[HSEsol] HfSb₂ (I4/mcm): density of states within about 0.2 eV of the Fermi level = 0.144 states/eV per atom
[SG4] Ag₂PS₃ (Imm2), keeping the Ag₂AsS₃ lattice: density of states within about 0.2 eV of the Fermi level = 0.525 states/eV per atom
[MVS] MgRuGe2O6 (C2/m), on the lattice of MgRuPb2O6: density of states within about 0.2 eV of the Fermi level = 0.323 states/eV per atom, spin polarisation near the Fermi level = 17.76 %, largest spin moment on one atom = 1.055 μB
[DFT-HSE06] TiRhPt (Imm2): density of states within about 0.2 eV of the Fermi level = 0.587 states/eV per atom, mean Fermi velocity = 4.325 10⁵ m/s
[DFT (LDA)] In₃Te₄ (R3̄m), under uniaxial strain of +1.5% in the [11̄00] direction: density of states within about 0.2 eV of the Fermi level = 0.253 states/eV per atom, energy relative to the unstrained cell = 1.196 meV/atom, uniaxial stress, positive in tension = 0.859 GPa
[SCAN+rVV10] CuSnSb (P3m1): density of states within about 0.2 eV of the Fermi level = 0.396 states/eV per atom, mean Fermi velocity = 10.90 10⁵ m/s
[GFN1-xTB (tight binding)] 2H-NbS₂ (remark: doubtful: it relaxed to a cell whose proportions differ from the given one's by over 8%): density of states within about 0.2 eV of the Fermi level = 1.387 states/eV per atom
[DFT-r2SCAN] TiW (P2₁/m): density of states within about 0.2 eV of the Fermi level = 1.086 states/eV per atom, mean Fermi velocity = 3.371 10⁵ m/s, Drude plasma energy (mean over directions) = 5.297 eV, resistivity times mean free path, ρλ (mean over directions) = 7.790 10⁻¹⁶ Ω m²
[HISS] ordered Hf₀.₅Ti₀.₅Ni₃ (Cmmm): density of states within about 0.2 eV of the Fermi level = 0.307 states/eV per atom
[DFT-PBEsol] ordered PbSi₀.₂₅Ge₀.₇₅ (R3m), keeping the Sn₄SiGe₃ lattice: density of states within about 0.2 eV of the Fermi level = 0.279 states/eV per atom
[DFT (LDA)] ZrIr₂Zn (Fm3̄m), keeping the ZrCu₂Zn lattice: density of states within about 0.2 eV of the Fermi level = 0.097 states/eV per atom
[DFT-HSE06] h-TiAl₂: density of states within about 0.2 eV of the Fermi level = 0.295 states/eV per atom
[DFT-r2SCAN] Cu₂Au (Immm): density of states within about 0.2 eV of the Fermi level = 0.265 states/eV per atom, mean Fermi velocity = 10.36 10⁵ m/s, Drude plasma energy (mean over directions) = 7.962 eV, resistivity times mean free path, ρλ (mean over directions) = 8.955 10⁻¹⁶ Ω m²
[HSE12s+SOC] Ba₂MgIn₃ (Cm), pressure: 1 GPa: density of states within about 0.2 eV of the Fermi level = 0.444 states/eV per atom
[OFR2] Ca₂AgCd (Fm3̄m), keeping the Ca₂AgIn lattice: density of states within about 0.2 eV of the Fermi level = 0.787 states/eV per atom, mean Fermi velocity = 6.063 10⁵ m/s
[WC] ThCr2Si2-type LaCo₂P₂: density of states within about 0.2 eV of the Fermi level = 0.664 states/eV per atom, spin polarisation near the Fermi level = 28.57 %, largest spin moment on one atom = 0.517 μB; vs lab value: ordered moment = 0.44 μB (tetragonal ThCr2Si2-type, for Co, neutron powder diffraction)